First-principles data

compound; symmetry; method; remark; E_f [eV atom⁻¹]; observed
NiFe; I4₁/amd, no. 141; BEEF-vdW; doubtful: it includes the strain energy of another functional's geometry; -0.02; -
NaBaAgSnS₄; I4̄, no. 82; OFR2; -; -1.09; -
Ba₂TiRuO₆; Fm3̄m, no. 225; SevenNet-0 (machine-learned potential); -; -2.46; -
ScW; P4/nmm; DFT-r2SCAN; -; 0.12; -
ScPt2Zn2Ga2; R-3m; DFT-PBEsol; -; -0.67; -
Sc₂SbAsS₆; Pm, no. 6; rVV10; -; -1.17; -
Ni₆SiS₂; I4mm, no. 107; r2SCAN+rVV10; -; -0.43; -
NaSe (disodium diselenide); P6₃/mmc, no. 194; r2SCAN+SOC; doubtful: it includes the strain energy of another functional's geometry; -0.99; formation enthalpy -193.9 kJ/mol (reaction calorimetry in liquid ammonia)
Hf₅ZrFeSn₂; Amm2, no. 38; r2SCAN+rVV10; -; -0.33; -
Tl2MnBr2Cl4; I4/mmm; GAM; doubtful: it includes the strain energy of another functional's geometry; -0.88; -
Te4O6Cl3F; P1; rev-vdW-DF2; -; -1.13; -
Zr₄PdAg; P4/mmm, no. 123; DFT-PBEsol; -; -0.31; -
V₄Al₅Ga; P1̄, no. 2; DFT-PBEsol; -; -0.22; -
Hf₃Pt₂Se₁₀; C2/m, no. 12; HSE06+D3(BJ); -; -1.07; -
HfPt2; I4/mmm; mBEEF; doubtful: it includes the strain energy of another functional's geometry; -1.09; -
HfZrMo₄O₁₆; Pm, no. 6; DFT-PBEsol; -; -2.43; -
TiSb2P2; Amm2; DFT-HSE06; -; -0.19; -
Ag4SbSe4; C2/m; DFT-HSE06; doubtful: it includes the strain energy of another functional's geometry; -0.10; -
Ba₃CaO₄; Pm3̄m, no. 221; DFT-PBEsol; -; -2.59; -
In₄SnTe₅; I4/mmm, no. 139; optB88-vdW; doubtful: it includes the strain energy of another functional's geometry; -0.31; -
Pd3In2As; Cmc21; DFT-r2SCAN; doubtful: it includes the strain energy of another functional's geometry; -0.49; -
Co3Ge4; C2/m; SevenNet-0 (machine-learned potential); -; -0.26; -
Hf₂TiTaS₂Te₅Se; Pm, no. 6; HSE06+D3(BJ); doubtful: it includes the strain energy of another functional's geometry; -1.02; -
HoPdBi; F4̄3m, no. 216; PET-OMat-S (machine-learned potential); -; -0.90; -
ZrPd₂Si₂; Cmc2₁, no. 36; DFT-PBEsol; -; -0.87; -
BaSr2Ag6; P6/mmm; PET-OMat-S (machine-learned potential); -; -0.30; -
TiAgCuAl; P4mm, no. 99; DFT-HSE06; doubtful: it includes the strain energy of another functional's geometry; -0.15; -
Ba₂SrAu₆; P6/mmm, no. 191; r2SCAN+SOC; doubtful: it includes the strain energy of another functional's geometry; -0.78; -
Cs₂AlF₅ (dicesium pentafluoroaluminate); P4/mmm, no. 123; DFT-r2SCAN; -; -3.53; -
SrMg₄Ag₂; P4₂/mnm, no. 136; SCAN+rVV10; doubtful: it includes the strain energy of another functional's geometry; -0.27; -
Sc₄RhInGa₂; R3̄m, no. 166; r2SCAN+SOC; doubtful: it includes the strain energy of another functional's geometry; -0.70; -
Ca₂PdPtAu₂Al₄; Amm2, no. 38; DFT-PBEsol; -; -0.77; -